Calculated properties

1. Ta2CrCu intermetallic (space group P4/mmm): DFT (r2SCAN) calculated density 13.41 g/cm³, average nearest-neighbor distance 2.666 Å, cell parameter a 3.134 Å, lattice parameter c 6.017 Å, avg. NN distance at the Cu site (8 neighbors) 2.704 Å
2. potassium thallium gold iodide (KTlAu2I4) (space group I222): DFT (LDA) (remark: doubtful: it includes the strain energy of another functional's geometry) E_f -0.68 eV/atom
3. magnesium manganese telluride (MgMn5Te6) (space group P3m1): SevenNet-0 (machine-learned potential) (remark: without LO-TO splitting) maximum zone-center phonon frequency (no LO-TO splitting) 245 cm-1
4. B1 cadmium monoxide, -4.5% uniaxial strain along [001]: optB88-vdW cell volume per atom 13.3 A^3/atom [expt.: unstrained CdO (Fm-3m): volume = 12.95 Å³/atom (diffraction)]
5. AuIn2 intermetallic (space group Pnma), -1.6% biaxial strain in the (100) plane: DFT (r2SCAN) cell parameter a 7.686 Å, lattice constant b 4.107 Å, lattice parameter c 8.480 Å, calculated density 10.59 g/cm³, average nearest-neighbor distance 2.792 Å, min. In–1NN distance 2.731 Å [expt.: unstrained AuIn2 (Fm-3m): density = 10.3 g/cm³]
6. LiTiPtGa (space group P-43m): DFT (r2SCAN) optical reflectance for 589 nm light 48.42 %, index of refraction n for 589 nm light 3.621, k at 589 nm 2.594, index of refraction n for 193 nm light 1.449, k at 193 nm 2.394
7. bismuth lanthanum gallium oxide (Bi2LaGaO6) (space group R3): hybrid DFT (HSE06) computed minimum vertical band gap 4.218 eV, median optical excitation energy 8.033 eV
8. TiRuCoAl (space group Pmmm): DFT (r2SCAN) (remark: without LO-TO splitting) maximum zone-center phonon frequency (no LO-TO splitting) 397 cm-1
9. zinc fluorotitanate (space group Fm-3m), at 4 GPa: LC-ωPBE computed minimum vertical band gap 12.25 eV
10. platinum palladium nickel silicide (PtPdNi6Si4) (space group Pm): DFT-PBEsol E_f -0.61 eV/atom
11. Ca2ScBiO6 (space group Fm-3m): DFT-PBEsol computed energy band gap 2.36 eV
12. Sr2CoZnO2S2 (space group P3m1), on the lattice of Sr2CoZnO2Se2: DFT-PBEsol (remark: doubtful: the gap is so narrow that the bands may be inverted) electron effective mass m* 2.57 m0
13. SiS2 (space group P21/c): r2SCAN+rVV10 calculated density 2.095 g/cm³, average nearest-neighbor distance 2.131 Å, cell parameter a 6.530 Å, lattice constant b 15.57 Å, lattice parameter c 11.50 Å, angle between the a and c axes of the conventional cell 90.87 degrees [expt.: SiS2 (Ibam): density = 2020 kg/m³, or 2.02 g/cm³ (298 K)]
14. Bi4Te4SeS (space group P2/m), -0.75% uniaxial strain along [010]: evGW@r2SCAN computed energy band gap 0.73 eV
15. ZrNb3CrN5 (space group Imm2): WC electronic density of states near the Fermi level (within about 0.2 eV) 0.422 states/eV per atom, spin polarization ratio near the Fermi energy 0.11 %, largest on-site spin moment 1.901 μB
16. Ta6W5Ru intermetallic (space group Immm): HISS electronic density of states near the Fermi level (within about 0.4 eV) 0.482 states/eV per atom
17. magnesium mercury zinc telluride (MgHg2Zn2Te5) (space group Imm2): DFT-PBEsol cell volume per atom 31.6 A^3/atom
18. tungsten vanadium oxide (WVO4) (space group I4_1md): MACE-MPA-0 (machine-learned potential) (remark: doubtful: it relaxed to a cell whose proportions differ from the given one's by over 8%) bulk modulus B 175 GPa
19. Ta5CN4 (space group R-3m), at 3 GPa: DFT (r2SCAN) volume change -0.879 %
20. Li2SiO3 (space group Cmc21): mBJ computed energy band gap 7.76 eV
21. Ni3Ir2PtCu9 intermetallic (space group Cm): HISS net magnetic moment μ 0.27 μB per atom
22. Ba2Mg4NiPt (space group Pm): DFT-PBEsol avg. NN distance at the Ni site (9 neighbors) 2.922 Å
23. AlMnPd6 intermetallic (space group P4/mmm): DFT-PBEsol net magnetic moment μ 0.51 μB per atom
24. Zr3Nb3Ir2 (space group Pmm2): PET-OMat-S (machine-learned potential) (remark: without LO-TO splitting) maximum zone-center phonon frequency (no LO-TO splitting) 278 cm-1
25. cobalt monoboride (space group P-6m2), on the lattice of RuB: SCAN net magnetic moment μ 0.51 μB per atom
26. Ru7Al2 intermetallic (space group P-3m1): DFT (r2SCAN) net magnetic moment μ 0.30 μB per atom
27. palladium silver sulfide (Pd2AgS4) (space group P2/m): TPSS (remark: doubtful: the gap is so narrow that the bands may be crossed or inverted) computed energy band gap 0.02 eV
28. CaSc2O4 (space group Pnma), +5.4% shear strain between [100] and [010]: PET-OMat-S (machine-learned potential) E_strain 7.452 meV atom⁻¹, σ_shear 3.636 GPa
29. Sr3V2O8 (space group R-3m): DFT-PBEsol (remark: doubtful) hole effective mass (harmonic mean over directions) 2.026 m0
30. tin manganese oxide (SnMnO4) (space group P2_1/c): MACE-MPA-0 (machine-learned potential) cell volume per atom 11.2 A^3/atom
31. Li2Ga2S3Te (space group C2): SevenNet-0 (machine-learned potential) arithmetic mean of the Voigt and Reuss shear moduli 14.75 GPa, Hill Young's modulus EH 38.81 GPa, Voigt-Reuss-Hill Poisson ratio ν_VRH 0.316, polycrystalline longitudinal sound velocity 3.980 km/s, polycrystalline shear wave velocity 2.065 km/s, Debye temperature ΘD from the average sound velocity 243.3 K
32. cesium magnesium aluminum phosphide (CsMgAlP2) (space group C2/m), on the lattice of CsCdAlP2: hybrid DFT (HSE06) computed minimum vertical band gap 2.316 eV